Calculated properties

EAM (force field) gives TiZr (space group Pmmn) an atomic volume of 20.4 Å^3/atom.
LDA gives Co3NiAl4 (space group Im-3m) (remark: doubtful) an atomic volume of 11.1 Å^3/atom.
r²SCAN+D3(BJ) predicts that In<sub>2</sub>Ga<sub>2</sub>Te<sub>2</sub>SeS (space group Cm) has an atomic volume of 29.2 Å^3/atom.
PBEsol gives Ca<sub>6</sub>SiGeN<sub>2</sub> (space group Fm-3m) an atomic volume of 21.4 Å^3/atom.
PET-OMAD-S (machine-learned potential) predicts that pyrite-type palladium diarsenide has an atomic volume of 17.9 Å^3/atom. Experiment gives it a volume of 17.87 Å³/atom (diffraction).
r²SCAN gives Lu<sub>2</sub>Pd<sub>2</sub>In (space group P4/mbm) an atomic volume of 20.9 Å^3/atom.
r²SCAN predicts that Pb<sub>3</sub>CdS<sub>2</sub>Te<sub>2</sub> (space group C2/m) has an atomic volume of 28.9 Å^3/atom.
LDA predicts that ZrSn<sub>2</sub>S<sub>6</sub> (space group C2/m) has an atomic volume of 21.4 Å^3/atom.
MACE-MPA-0 (machine-learned potential) predicts that chalcopyrite CuGaSe2 (space group I-42d) has an atomic volume of 22.7 Å^3/atom. In experiments on it, the volume is 21.76 Å³/atom (293 K, diffraction).
PBE gives antimony arsenide (SbAs) (space group C2/m) an atomic volume of 26.9 Å^3/atom. Experiment gives SbAs (R-3m) a volume of 25.35 Å³/atom (diffraction).
r²SCAN+D3(BJ) predicts that Tl2O (space group R-3m) has an atomic volume of 22.9 Å^3/atom. In experiments on Tl2O (R-3m), the volume is 22.51 Å³/atom (diffraction).
r²SCAN+rVV10 predicts that BiSbSe2Te (space group R3m) has an atomic volume of 29.9 Å^3/atom.
MACE-MPA-0+D3(BJ) (machine-learned potential) predicts that CdCl2-type nickel iodide (remark: not the ground state) has an atomic volume of 28.2 Å^3/atom.
LDA gives Cd<sub>2</sub>NF (space group R-3m) an atomic volume of 13.7 Å^3/atom.
MACE-MPA-0 (machine-learned potential) gives ScInN<sub>2</sub> (space group C2/m) an atomic volume of 12.2 Å^3/atom.
CHGNet 0.3.0 (machine-learned potential) gives H-lanthanum borate (space group P2<sub>1</sub>/m) an atomic volume of 13.1 Å^3/atom. Measurements on it find a volume of 12.86 Å³/atom (diffraction).
revPBE predicts that HfGeO4 (space group I41/a) has an atomic volume of 10.8 Å^3/atom. Experimentally, HfGeO4 (I41/a) has a volume of 10.34 Å³/atom (diffraction).
PBE predicts that InAlPSb (space group P3m1) has an atomic volume of 27.9 Å^3/atom.
MACE-MPA-0+D3(BJ) (machine-learned potential) gives 2H-CuInO2 (space group P63/mmc) an atomic volume of 14.0 Å^3/atom. In the lab, CuInO2 (R-3m) shows a volume of 13.60 Å³/atom (diffraction).
PBEsol predicts that PbWS<sub>4</sub> (space group I4<sub>1</sub>/a) has an atomic volume of 24.5 Å^3/atom.
MACE-MPA-0 (machine-learned potential) predicts that Y<sub>2</sub>InAlO<sub>6</sub> (space group R3) has an atomic volume of 12.7 Å^3/atom.
MACE-MPA-0 (machine-learned potential) predicts that TiFeO<sub>3</sub> (space group R32) has an atomic volume of 11.0 Å^3/atom. In the lab, TiFeO3 (R-3) shows a volume of 10.53 Å³/atom (diffraction).
rev-vdW-DF2 predicts that SnGe3O8 (space group P2) has an atomic volume of 10.3 Å^3/atom.
PET-OMAD-S (machine-learned potential) predicts that TiTaGe<sub>2</sub>Si<sub>2</sub> (space group C2) has an atomic volume of 14.9 Å^3/atom.
MACE-MPA-0 (machine-learned potential) gives Ba<sub>2</sub>ZrTiO<sub>6</sub> (space group P4mm) an atomic volume of 14.5 Å^3/atom.
PET-OMAD-S (machine-learned potential) gives Cu<sub>5</sub>Au<sub>4</sub>Zn<sub>3</sub> (space group P321) an atomic volume of 14.0 Å^3/atom.
LDA predicts that HfPbGeSiO<sub>8</sub> (space group P-1) has an atomic volume of 10.6 Å^3/atom.
PBEsol gives Ga<sub>4</sub>AlAs<sub>4</sub>Sb (space group Cm) an atomic volume of 23.8 Å^3/atom.
PBEsol gives Cd<sub>12</sub>Se<sub>9</sub>Te<sub>2</sub>S (space group Cm) an atomic volume of 29.3 Å^3/atom.
PBEsol+D3 predicts that In3Se2S (space group Cm) has an atomic volume of 27.4 Å^3/atom.
PBE+D3(BJ) gives Cd<sub>2</sub>SnGeO<sub>6</sub> (space group R3) an atomic volume of 11.7 Å^3/atom.
PBE predicts that HZO (HfZrO<sub>4</sub>) (space group Pmmn) has an atomic volume of 11.4 Å^3/atom.